Q: What does GGA-PBEsol give for the (001) surface of RbBiO2 [C2/c] (5.0 Å film)?
A: The electron affinity is 2.1 eV.

Q: What does HSE06@PBE give for the (100) surface of InGa2PAs2 [Imm2] (6.1 Å film)?
A: The electron affinity is 4.5 eV.

Task: estimate the LAK result for the (11-20) surface of wurtzite AlSb (8.7 Å slab).
Answer: electron affinity 3.6 eV
In experiments on AlSb (cubic, F-43m), the electron affinity is 3.6 eV.

Q: What does GGA-PBE give for the (11-20) surface of Cd2PI [P3m1] (8.7 Å slab)?
A: The electron affinity is 3.9 eV.

Task: estimate the PBE+D3(BJ) result for the (0001) surface of trigonal Te [P3121] (6.0 Å film).
Answer: electron affinity 4.9 eV
In the lab, Te (P3121) shows an electron affinity of 4.6 eV.

Q: What does GGA-PBEsol give for the (010) surface of Rh2O3(II)-type Al2O3 (4.8 Å slab)?
A: The electron affinity is 3.8 eV.
In the lab, Al2O3 (amorphous) shows an electron affinity of 3 eV.

Q: What does DFT-LDA give for a two-dimensional structure of GeSb2S2Te2 [R3m] (2-layer stack) (remark: doubtful)?
A: The electron affinity is 5.1 eV.

Q: What does HSEsol give for the (11-20) surface of AlGa2AsSb2 [P3m1] (6.5 Å slab)?
A: The electron affinity is 4.6 eV.

Q: What does r²SCAN+rVV10 give for a two-dimensional structure of 3R-MoS2 [R3m] (4-layer stack) (remark: doubtful)?
A: The electron affinity is 4.3 eV.
In the lab, MoS2 (P63/mmc) shows an electron affinity of 4 eV.

Task: estimate the r²SCAN result for a sheet of H2NiO2 [P-3m1] (2 layers).
Answer: electron affinity 0.8 eV

Task: estimate the GGA-PBEsol result for the (110) surface of orthorhombic tridymite (SiO2) [C2221] (8.7 Å slab).
Answer: electron affinity 3.2 eV
In the lab, SiO2 (amorphous) shows an electron affinity of 0.9 eV (298 K).

Task: estimate the HSE result for a (11-20) film of NaCrSe2 (about 8 Å thick (on the ordered crystal's own axes), with Ag for the outermost Na).
Answer: electron affinity 4.8 eV

Task: estimate the rSCAN result for the (100) surface of SrCsBr3 [Pnma] (8.4 Å slab).
Answer: electron affinity 2.1 eV

Q: What does HSE06@PBE give for a sheet of alpha-GeSe [Pnma] (2 layers)?
A: The electron affinity is 3.3 eV.
Experiment gives GeSe (Pnma) an electron affinity of 4.27 eV (ionisation energy less the band gap).

Task: estimate the PW91 result for the (110) surface of B1 AgCl (9.6 Å slab).
Answer: electron affinity 4.6 eV
Experimentally, AgCl (Fm-3m) has an electron affinity of 3 eV.

Task: estimate the GGA-PBEsol result for the (110) surface of β-SiC (9.2 Å thick hydrogen-passivated film).
Answer: electron affinity 3.2 eV

Q: What does HSE06@PBE give for a two-dimensional structure of GaIn3Se4 [P21/m] (2-layer stack)?
A: The electron affinity is 4.3 eV.

Task: estimate the r²SCAN result for the (010) surface of orthorhombic MgSiN2 (12.9 Å slab).
Answer: electron affinity 2.1 eV

Task: estimate the r²SCAN result for the (010) surface of MgPbS2 [Pmmn] (11.4 Å film).
Answer: electron affinity 2.8 eV

Q: What does PBE+D3(BJ) give for the (11-20) surface of HgZnTe2 [R3m] (11.3 Å slab)?
A: The electron affinity is 4.2 eV.

Task: estimate the PBE+D3 result for the (110) surface of Na2BrCl [P4/mmm] (14.4 Å slab).
Answer: electron affinity 2.0 eV

Task: estimate the DFT-LDA result for a neutral O vacancy (site 3 of 4) in a sheet of W4S3O5 (36-atom cell) (remark: doubtful).
Answer: electron affinity 4.6 eV

Q: What does GGA-PBEsol give for the (010) surface of Al4GaAs5 [Cm] (8.0 Å slab)?
A: The electron affinity is 4.3 eV.

Task: estimate the DFT-LDA result for the (100) surface of GaAlAs2 [P-4m2] (18.3 Å slab).
Answer: electron affinity 4.3 eV